First-principles data

| Crystal | Space group | System | Functional | Remark | Result |
|---|---|---|---|---|---|
| Si grown at 950 °C and doped with Ga to 10^18.8 cm⁻³ | - | - | VASP (PBEsol) | in holes, at the solubility limit | log10 of the doping limit per cubic centimeter 19.97 |
| Hf(SeO3)2 | Pa-3 | - | r2SCAN | - | E_f -1.8 eV per atom |
| Au deposited on Pd(100) at 370 K and 0.05 ML/s | - | - | VASP (PBE) | - | surface diffusion barrier on terraces 0.601 eV; step-down diffusion barrier 0.497 eV; log10 of the island density in cm⁻² 12.25; proportion of seed left uncovered after 1 monolayers 1.33 %; share of atoms swapped into the seed layer 0.1 % |
| CaRu | P4/mmm | - | r2SCAN+rVV10 | - | theoretical electronic band gap 0.0 eV |
| BaLa3Pr2Ni6 | P2_1/m | pair: Ba La | a learned potential, in random cells that it relaxed and DFT didn't | - | MLIP ordering energy (MLIP-relaxed cells, no DFT relaxation) 12 meV atom⁻¹ |
| Tl3BiTeS2 | P2_12_12_1 | - | r2SCAN+rVV10 | - | crystallographic density D_x 7.94 g cm⁻³; formation energy with respect to competing phases 73 meV atom⁻¹; atomisation energy per atom 2.98 eV per atom |
| BaCdO2 | Pnma | - | HSE06 | - | theoretical electronic band gap 2.3 eV |
| Ba2CaC6O6N6 | R-3 | - | a hybrid's calculation of manganese's light (HSE06 ΔSCF on r2SCAN+U's structure, scaled to measurement) | - | photon energy of Mn(II) emission 2.06 eV |